PET-OMat-S (machine-learned potential) run on cubic Zr₆GaSi [Pm3̄, cubic] finished: formation energy = -0.3 eV per atom
LDA run on rhombohedral Be₃CdZn₃Te₇ [R3m, rhombohedral] finished: computed band gap = 1.2 eV
LDA run on tetragonal Ag₂GaAlS₄ [I4̄, tetragonal] finished: elastic constant C13 = 72.09 GPa, elastic constant C33 = 96.97 GPa, elastic constant C44 = 28.34 GPa, Poisson's ratio (Hill average) = 0.373, longitudinal speed of sound in a polycrystal = 5.008 km/s, transverse speed of sound in a polycrystal = 2.254 km/s
PBEsol run on rhombohedral CdB₂GeO₆ [R3̄, rhombohedral] finished: volume = 10 Å³ per atom
rVV10 run on tetragonal Ge₁₃C [I4̄m2, tetragonal] finished: density of states within about 0.4 eV of the Fermi level = 0.097 states/eV per atom
HSEsol run on rhombohedral lithium nitrate [R3̄c, rhombohedral] finished: lowest optical phonon at the zone centre (negative if imaginary) = 133.3 cm⁻¹
HISS run on trigonal SrCrF₆ [P312, trigonal] finished: volume = 16 Å³ per atom [expt.: SrCrF6 (R-3m): volume = 12.52 Å³/atom (diffraction)]
r2SCAN run on trigonal Hf₆N₂O [P3̄1m, trigonal], external pressure of 2.5 GPa finished: lowest optical phonon at the zone centre (negative if imaginary) = 102.8 cm⁻¹
PBEsol run on BeZn2O3 [Imm2] finished: volume = 10 Å³ per atom
SevenNet-0 (machine-learned potential) run on monoclinic WNbGe₂Si₂ [Cm, monoclinic] finished: formation energy = -0.3 eV per atom
r2SCAN run on tetragonal TaPd₂Al [P4/mmm, tetragonal], -1% (001) biaxial strain finished: density of states within about 0.2 eV of the Fermi level = 0.592 states/eV per atom, mean Fermi velocity = 5.345 10⁵ m/s, energy relative to the unstrained cell = 2.208 meV/atom, mean in-plane stress, positive in tension = -2.242 GPa
r2SCAN run on orthorhombic Hf₂TaN₃ [Immm, orthorhombic] finished: density of states within about 0.2 eV of the Fermi level = 0.291 states/eV per atom